Ga2Mn2Sc2C (C2/m), at a pressure of 20 GPa / PBEsol / calculated VBM–CBM gap 0.00 eV
CoPt6In (P4/mmm) / r²SCAN (remark: not the ground state) / DOS within ~0.2 eV of EF 0.769 states/eV per atom / spin polarization near the Fermi level 4.58 % / largest on-site spin moment 2.355 Bohr magnetons
BiCrTe2 (R-3m), at a pressure of 1.5 GPa / PBEsol / volume per atom 27.2 A^3/atom
Cs2CrClBr5 (I4mm), spins ferromagnetic / WC (remark: doubtful: it includes the strain energy of another functional's geometry) / formation energy from the elements -1.34 eV/atom
SrCF (C2/m) / HSE06 / bulk modulus B0 55 GPa
SrAg2S2 (I4/mmm) / PBEsol+D3 / CBM effective mass 0.15 m0
AlCuTi2 (P21/m) / EAM (force field) (remark: doubtful: it relaxed to a cell whose proportions differ from the given one's by over 8%) / lowest q = 0 optical phonon frequency ν_opt (minus sign if imaginary) 109.0 cm-1
CuTmGe (P63mc) / PBEsol (remark: doubtful) / DOS within ~0.2 eV of EF 2.837 states/eV per atom
RuZrSb (P31m) / PBEsol / DOS within ~0.2 eV of EF 0.495 states/eV per atom
orthorhombic tridymite (SiO2) (C2221), strained +5.4% in shear between [001] and [100] / PBEsol / strain-induced change in total energy 3.123 meV atom⁻¹ / τ_shear 1.214 GPa
PbGeTeO6 (P-6c2) / PBEsol / hole effective mass (harmonic mean over directions) 0.726 m0
Mn3B4 (Immm), at a pressure of 4 GPa / r²SCAN / total magnetic moment per atom 0.99 μ_B/atom
In2Ba3O6 (I4/mmm), under biaxial strain of -1.6% in the (001) plane / HSE06 / calculated VBM–CBM gap 2.20 eV; vs measured: unstrained In2Ba3O6 (tetragonal, I4/mmm): band gap 2.8 eV (powder)
Co4LaNaO8 (F-43m) / PBEsol / formation energy from the elements -1.55 eV/atom
CuMo3 (Pm-3n) / SCAN+rVV10 / calculated VBM–CBM gap 0.00 eV
Cr2Se2ClI (Pmm2), under biaxial strain of +1% in the (001) plane / HSE06 / calculated VBM–CBM gap 1.02 eV
Ni4PtRh5 (P3m1), -1.2% strain applied along the [0001] axis / r²SCAN / DOS within ~0.2 eV of EF 1.274 states/eV per atom / spin polarization near the Fermi level -16.63 % / largest on-site spin moment 0.966 Bohr magnetons
AgMgBa6 (I4/mmm) / vdW-DF-cx / calculated VBM–CBM gap 0.00 eV
Pt7V (Fm-3m) / CHGNet 0.3.0 (machine-learned potential) / volume per atom 15.3 A^3/atom
Cs2UO2Cl4 (C2/m), +2.25% biaxial strain in the (001) plane / r2SCAN+D4 / volume per atom 29.8 A^3/atom; vs measured: unstrained Cs2UO2Cl4 (C2/m): volume 28.58 Å³/atom (100 K, diffraction)
Ag6Bi2SC4O16 (Fd-3) / PBEsol / volume per atom 13.7 A^3/atom
Ca2ReO4 (I4/mmm), on the lattice of Ca2MnO4 / r²SCAN / mean NN distance 1.979 angstrom / average of the 6 shortest interatomic distances from the Re site 1.914 angstrom
NbTe2 (P63/mmc), under biaxial strain of -1% in the (0001) plane / r²SCAN / DOS within ~0.4 eV of EF 0.629 states/eV per atom
epsilon1-Cu3Ge, +1.6% strain applied along the [010] axis / r²SCAN / DOS within ~0.2 eV of EF 0.261 states/eV per atom / strain-induced change in total energy 0.873 meV atom⁻¹ / tension-positive uniaxial stress 1.748 GPa
Mg3BaGe8O20 (Pm) / r²SCAN / crystal density 5.394 g cm⁻³ / mean NN distance 1.892 angstrom / a-axis lattice constant 7.408 angstrom / length of lattice vector b 5.695 angstrom / unit-cell parameter c 8.109 angstrom / β angle of the conventional unit cell 90.58 degrees
Ge4SSe6Te (P3m1) / r2SCAN+D3(BJ) / DOS within ~0.4 eV of EF 0.281 states/eV per atom / polycrystalline shear modulus in the Voigt-Reuss-Hill approximation 17.13 GPa / Hill-averaged Young's modulus 43.82 GPa / elastic stiffness constant C11 98.95 GPa / elastic stiffness constant C12 37.99 GPa / elastic stiffness constant C13 10.65 GPa
CV2 (P-3m1), -1.2% strain applied along the [0001] axis / r²SCAN / DOS within ~0.2 eV of EF 0.426 states/eV per atom / Fermi velocity averaged over the Fermi surface 2.399 10⁵ m/s / strain-induced change in total energy 2.210 meV atom⁻¹ / tension-positive uniaxial stress -5.569 GPa
C10H2I2O2S2 (P21/c), at a pressure of 1.5 GPa / MS-PBEl / calculated minimum direct band gap 0.884 eV
SmAsO4 (I41/a), +1.6% biaxial strain in the (001) plane / HSE12 / largest on-site spin moment 4.977 Bohr magnetons / strain-induced change in total energy 5.268 meV atom⁻¹ / mean in-plane stress (negative in compression) 4.243 GPa
Sn6Mn5 (Immm), lattice fixed to that of Mn5Ga6 / PBEsol / calculated VBM–CBM gap 0.00 eV
Zn2N (P42/mnm) / PBEsol / volume per atom 12.5 A^3/atom
BiAgSr2 (P4/mmm), initial space group P4/mmm, form 2 / rSCAN (remark: doubtful: it includes the strain energy of another functional's geometry) / formation energy from the elements -0.66 eV/atom